Simulation summary

crystal & space group & system & theory & remark & largest spin moment on one atom [μB] & measured \\
\hline
SrCrMn2F8 & Cmmm & (100) surface, 10.5 Å film & DFT (LDA) & not the ground state & 4.646 & - \\
rhombohedral BaOsF₆ & R3̄m & - & r²SCAN+D3(BJ)-ATM & - & 1.209 & - \\
hexagonal NiCl₂ & P6₃mc & - & DFT (LDA) & - & 1.412 & NiCl2 (CdCl2 type, R-3m): ordered moment 2.11 μB (for Ni) \\
monoclinic Na₂HSI & P2₁/m & sulfur-site chlorine (Cl_S), 1 in 8 & DFT-r2SCAN & doubtful: two programs disagree under PBEsol & 0.613 & - \\
hexagonal La₃MnAlS₇ & P6₃ & - & r²SCAN+rVV10 & not the ground state & 4.299 & - \\
rhombohedral Mn₃WO₆ & R3 & - & TASK & - & 4.581 & ordered moment 4.4 μB (Ni3TeO6-type, for Mn, 5 K, neutron powder diffraction) \\
alpha-As₂Te₃ & C2/m & tellurium-site chromium (Cr_Te) (site 3 of 3), 1 in 18 & RS-DDH & - & 3.488 & - \\
cubic Rb₂ReBr₆(111) slab & Fm3̄m & 12.1 Å film & DFT-r2SCAN & not the ground state & 2.198 & - \\
tetragonal K₂VFCl₄ & P4/mmm & - & DFT-HSE06 & - & 1.884 & - \\
Cr2Si2O7 & C2/m & Sn substituting for Cr, 1 in 6 & DFT-r2SCAN & not the ground state & 2.578 & - \\
tetragonal Li₄NpO₅ & I4/m & - & PBEsol+U & - & 0.985 & - \\
rhombohedral PrC₃O₆H₃ & R3m & - & EV93 & - & 1.877 & - \\
Ra2ScPtO6 & Fm-3m & Ir substituting for Pt, 1 in 4 & v2-sregTM & - & 1.332 & - \\
beta-Al2TiO5 & Cmcm & Ta substituting for Ti, 1 in 6 & DFT-r2SCAN & - & 0.167 & - \\
rhombohedral BaNi₄O₈ & R3̄m & nickel-site magnesium (Mg_Ni) (site 2 of 2), 1 in 8 & r²SCAN+rVV10 & doubtful: the cells may differ in a second way, such as a distortion that only some of them made, so their differences needn't come from the stated change & 0.849 & - \\
trigonal HfZrVS₆ & P312 & nanosheet, 1 layer & HISS & doubtful: the cells may be in different spin or electronic states, so their differences needn't come from the stated change & 1.090 & - \\